Calculated properties

We ran DFT-PBEsol on the (100) surface plane of Ti2PdNi2 (P4/mbm, No. 127) (slab thickness = 13.5 Å) and found that its surface formation energy is 2.43 J/m^2.
When the neutral Te_i defect in CdHg2ZnTe4 (P-4m2, No. 115) (32 atoms per supercell) is calculated with evGW0@r2SCAN (remark: doubtful: the step to a band edge, which was taken from another method's bands, may not hold here), the theoretical widest band gap in the vicinity of the Fermi level is 0.716 eV and the theoretical HOMO-LUMO energy gap ΔEHL is 0.716 eV.
When the Ge_Ga defect (site 2 of 4) in Ga8PAs7 (R3, No. 146) (1 out of 16) is calculated with r2SCAN+D3(BJ)-ATM (remark: doubtful), the net spin magnetic moment per cell is 0.926 Bohr magnetons.
We ran DFT-HSE06 on YMoO3 (Pnma, No. 62) (remark: not the ground state) and found that its formation energy per atom is -2.67 eV atom⁻¹.
When MgHfTiO5 (Cmc21, No. 36) is calculated with LAK (remark: doubtful: it includes the strain energy of another functional's geometry), the formation energy per atom is -3.51 eV atom⁻¹.
We ran DFT-PBEsol on ErMnO3 (Pnma, No. 62) and found that its formation energy per atom is -2.63 eV atom⁻¹.
We ran r2SCAN+D3(BJ)-ATM+SOC on Ta2Ru (Fmmm, No. 69) and found that its volume is 16.4 A^3/atom.
Experiment gives Si0.5Ge0.5 (alloy, amorphous) an optical gap of 1.45 eV (film, hydrogenated a-Si,Ge:H, about 50 at.% Ge, glow discharge, Tauc plot). We ran HISS on the (001) surface plane of SiGe (P4122, No. 91) (d_slab = 4.2 Å, hydrogen termination) and found that its theoretical Eg is 3.64 eV.
We ran DFT-PBEsol on Ti4RuFe3 (P4/mmm, No. 123) and found that its theoretical Eg is 0.00 eV.
In experiments on GaTaO4 (P2/c), the band gap is 4.61 eV (powder, diffuse reflectance). We ran WC on wolframite-type GaTaO4 (P2/c) and found that its theoretical widest band gap in the vicinity of the Fermi level is 3.508 eV and its theoretical HOMO-LUMO energy gap ΔEHL is 3.508 eV.
When a neutral Ca vacancy in SrCaAg2 (Pmma) (32-atom cell) is calculated with DFT-r2SCAN, the near-Fermi-level density of states (DOS, window half-width ≈ 0.4 eV) is 0.531 states/eV per atom.
When the (010) surface plane of Ti2W2C3 (C2/m, No. 12) (slab thickness = 7.6 Å) is calculated with r2SCAN+SOC (remark: doubtful: it includes the strain energy of another functional's geometry), the surface formation energy is 3.43 J/m^2.
When the C_P defect in Mg2Cu3P (P63/mmc, No. 194) (1 out of 6) is calculated with DFT-r2SCAN, the substitution energy is 3.51 eV.
When La2Zn3Ga2 (C2/m, No. 12) is calculated with DFT-r2SCAN, the near-Fermi-level density of states (DOS, window half-width ≈ 0.4 eV) is 0.550 states/eV per atom, the shear modulus (VRH average) is 31.02 GPa, the Hill Young's modulus EH is 79.93 GPa, the Poisson's ratio (Voigt–Reuss–Hill average) is 0.288, the polycrystalline longitudinal sound velocity is 3.928 km s⁻¹ and the transverse sound velocity vt of the polycrystalline aggregate is 2.142 km s⁻¹.
We ran mBEEF on a neutral Se vacancy (site 2 of 2) in Mo3VS6Se2 (Cm) (24-atom cell, from the pure elements) (remark: doubtful: it includes the strain energy of another functional's geometry) and found that its energy of formation is 2.42 eV.
We ran DFT (LDA) on the (001) surface plane of Ti2Nb (I4/mmm, No. 139) (slab thickness = 4.4 Å) (remark: doubtful: it includes the strain energy of another functional's geometry) and found that its surface formation energy is 1.93 J/m^2.